Formula & System & Functional & Work function φ [eV] & lab value \\
\hline
face-centered cubic platinum & (110) slab, 9.7 Å film & DFT-PBE & 5.25 & work function = 5.4 eV ((110) face) \\
HfSn$_{2}$STe$_{4}$Se & isolated sheet & DFT-PBEsol & 5.24 & - \\